Calculated properties

Calculations on a (31-1) slab of K2CaSnO4 (C2/m) with RPBE (remark: relaxed again to a volume 8% larger than its try's) yield an E_ads(H) from RPBE of -0.12 eV.
Calculations on K3CaY3Sc6Ni6Bi8Se3 (P3m1) with r2SCAN+rVV10 yield a flatness of the crystal's equilibrium form of 5.06, a dominant facet family's share of the equilibrium crystal shape (ECS) area of 73 %, an average surface energy of the equilibrium crystal shape of 0.41 J m-2, a formation energy of a 5-nanometer particle of -0.848 eV per atom and an ECS sphericity of 0.61.
Calculations on HfTi2N3 (I4/mmm) with r2SCAN yield a V/N of 10.3 Å³/atom.
Calculations on Ru2MnSn (I4/mmm) with r2SCAN yield a G-modulus of 110 GPa and a Young's modulus of 278 GPa.
With r2SCAN, we obtain for Hf2O3S (P21/c) a V/N of 12.6 Å³/atom.
With HSE06, we obtain for ordered Ga0.5Al1.5O3 (Pmma) a computed electronic band gap of 5.13 eV. In the lab, Ga0.5Al1.5O3 (alloy, R-3c) shows a band gap of 7.88 eV (film, XPS energy-loss onset).
With G₀W₀@r2SCAN (with r2SCAN's spin-orbit coupling added), we obtain for HgBeTe2 (I-42d) a computed difference between the direct and fundamental band gaps (G0W0+SOC) of 0.00 eV.
Calculations on Ti3Ag2Al4 (P-3m1) with r2SCAN yield a formation enthalpy of -0.26 eV per atom.
With r2SCAN+rVV10, we obtain for a (401) slab of V2Ga5 (P4/mbm) an E_vac − EF of 4.63 eV.
Calculations on Zr4W3Re5 (Pm) with r2SCAN yield a V/N of 17.8 Å³/atom.
Calculations on GdAl23GeSi5O48 (P1) with r2SCAN yield a formation enthalpy of -3.16 eV per atom.
Calculations on Na3Sc8Zr3S16 (P63/mmc) with r2SCAN yield a net magnetization of 0.00 μ_B/atom.
With LDA, we obtain for ordered MoGe0.75Si1.25 (P4/nmm) (compare: mixture) a volume in the local-density approximation of 13.62 Å³/atom and a LDA formation energy of -0.448 eV per atom.
With r2SCAN, we obtain for a (110) slab of IrOs2O6 (P42/mnm) an E_vac − EF of 5.32 eV.
With r2SCAN (on a learned potential's structures, which DFT didn't relax again where its forces were small, with any size correction from that potential's own relaxations), we obtain for MgGeN2 (I-42d) (ion: Cu, by: interstitial, directions: 1) a diffusion barrier of interstitial copper along the most favourable path of 0.92 eV.
With r2SCAN, we obtain for Co2IrPd6Pt (P4/mmm) a formation enthalpy of -0.01 eV per atom.
Calculations on CsThRu4Si2P2 (P4/mmm) with r2SCAN+rVV10 yield a computed electronic band gap of 0.00 eV.
With r2SCAN, we obtain for K3SnCl5 (P21/c) a compression modulus of 15 GPa.
With r2SCAN, we obtain for KBiO2 (C2/c) a D_calc of 6.08 g cm⁻³, an energy above the convex hull of competing phases of -42 meV per atom and a cohesion energy of 3.70 eV per atom.
With r2SCAN+U, we obtain for Hf3WMo(PO4)6 (R3) a formation enthalpy of -2.80 eV per atom.
With r2SCAN, we obtain for ScHf2N (C2221) a formation enthalpy of -0.99 eV per atom.
With r2SCAN+rVV10, we obtain for CsCuSc2S4 (P2/m) a D_calc of 3.99 g cm⁻³, an energy above the convex hull of competing phases of 32 meV per atom and a cohesion energy of 4.96 eV per atom.
With HSE06, as a correction to r2SCAN+rVV10, we obtain for a (100) slab of BaH2S4 (P21) a HSE06 ionization potential of the most stable surface of 5.02 eV and an electron affinity χ calculated with HSE06 of 2.28 eV.
With PBEsol, we obtain for U4Zr5C9 (I4/mmm) a V/N of 13.7 Å³/atom.